First-principles data

* MnHf7O16 (P1, no. 1): r2SCAN0 (remark: the magnetic order is undecided) magnetic moment per atom 0.12 μ_B/atom
* CsLuCdTe3 (Cmcm), ion: Co2+, site: Cd: NEVPT2 Co(II) ⁴T1(F) d–d band energy 0.611 eV, Co²⁺ ⁴A_2 → ⁴T_1(P) transition energy 2.19 eV
* double perovskite bismuth nickel manganese oxide (P21/c, no. 14): DFT-r2SCAN maximum magnetic moment on an individual atom 2.61 μ_B, μ_0M_s 0.51 T, energy gain of the FM state over the most stable alternative spin configuration 4 meV per magnetic atom [measured: Bi2NiMnO6 (monoclinic rock-salt ordered double perovskite, C2): saturation moment per atom = 0.41 μB (ceramic, 5 K, SQUID magnetometry)]
* Mg2V4O9 (C2/c): DFT-r2SCAN atomic volume 9.9 Å³ per atom